Simulation summary

With r2SCAN+rVV10, we obtain for wurtzite BP a mean atomic volume of 12 Å^3/atom. As measured, BP (F-43m) has a volume of 11.68 Å³/atom (diffraction).
With r2SCAN meta-GGA, we obtain for MnNiP [Pnma] a ΔHf of -0.6 eV per atom.
Calculations on Ra2ScGaO5 [P63/mmc] with NEVPT2 yield a vertical excitation energy to the ⁴T2 state of Cr(III) of 1.80 eV and a ⁴A2→⁴T1(F) transition energy of Cr³⁺ of 2.78 eV.
Calculations on CuInS2, doped with 10^19.5 cm⁻³ Be, grown at 950 °C with anion share 1 and copper share 1 with r2SCAN yield a log10 p (cm^-3) of 21.03, a base-10 logarithm of the compensating charge per cubic centimeter of 18.22 and a supersaturation (μ − μ_sat) of -0.255 eV.
Calculations on Cu4Zn4Sc2S9 [P3m1] with r2SCAN meta-GGA yield a mean atomic volume of 18 Å^3/atom.
With r2SCAN, we obtain for GaSb grown at 525 °C (anion share 0.5) with Zn at a doping level of 10^19.3 cm⁻³ (remark: in holes, at the solubility limit) a log10 doping limit (cm⁻³) of 20.61.
With r2SCAN meta-GGA, we obtain for BaCu2Ga [R-3m] a ΔHf of -0.3 eV per atom.
Calculations on Cd2PI [I-42d] with r2SCAN+rVV10 yield a mean atomic volume of 32 Å^3/atom.